Task: estimate the DFT-PBE result for manganese aluminum boride MAB phase (Cmmm).
Answer: DOS near EF (about ±0.2 eV) 0.537 states/eV per atom, spin polarisation of the electronic states near the Fermi level 15.56 % and maximum spin magnetic moment on a single atom 0.298 μ_B
In the lab, it shows an ordered moment of 0.71 μB (for Mn, 1.6 K, neutron powder diffraction).

Task: estimate the DFT-PBEsol result for SrPbSn2O6 (I-42m).
Answer: V/N 13.4 Å³/atom